* C6CoCs2KN6 in P21/c: DFT-r2SCAN volume per atom 21.4 Å³/atom
* C8H16Ag2N8Pt in P-1: r2SCAN+rVV10 volume per atom 10.3 Å³/atom [expt.: volume 10.75 Å³/atom (90 K, diffraction)]
* EuNaPd4 in F-43m: DFT-r2SCAN volume per atom 18.6 Å³/atom
* Al4Ga3Zn in Imm2: DFT-r2SCAN volume per atom 17.1 Å³/atom
* AgAuF4 (silver tetrafluoroaurate) in Immm: r2SCAN+rVV10 volume per atom 15.5 Å³/atom [expt.: AgAuF4 (I4/mcm): volume 15.12 Å³/atom (diffraction)]
* Ag6Sb2Sr in P4/mmm: DFT-r2SCAN volume per atom 22.6 Å³/atom
* Ti2ZnZr2 in C2/c: DFT-r2SCAN volume per atom 18.9 Å³/atom
* Hf2CoRhBi2 in Pm: DFT-r2SCAN volume per atom 20.6 Å³/atom
* Co2Ge2PdPt in P4mm: DFT-r2SCAN volume per atom 13.7 Å³/atom
* Pd12Sb3Sn in P4/mmm: DFT-r2SCAN volume per atom 16.2 Å³/atom
* Ca7O2Sb3 in I4/mmm: DFT-r2SCAN volume per atom 24.2 Å³/atom
* BaGaGe in P63/mmc: DFT-r2SCAN volume per atom 27.9 Å³/atom
* C3H3AgN2O3S in P21/c: r2SCAN+rVV10 volume per atom 10.6 Å³/atom [expt.: volume 11.23 Å³/atom (298 K, diffraction)]
* Au3SbSn2 in C2/c: DFT-r2SCAN volume per atom 25.3 Å³/atom
* GaGeNb6 in Pm-3: DFT-r2SCAN volume per atom 17.1 Å³/atom
* RhW in Pmma: DFT-r2SCAN volume per atom 14.6 Å³/atom